Calculated properties

compound	space group	system	functional	volume [Å³/atom]	expt.
Sr2HfZrO6	P4/mmm	P = 10 GPa	DFT (PBE)	14	-
LiTmV2O6	C2/c	-	PBE+U	11	-
Al4NPSb2	R3m	P = 2 GPa	DFT (r2SCAN)	21	-
Zn3P2O8	C2/c	+1.2% uniaxial strain along [001]	MACE-MPA-0 (machine-learned potential)	14	unstrained Zn3P2O8 (C2/c): volume 12.80 Å³/atom (diffraction)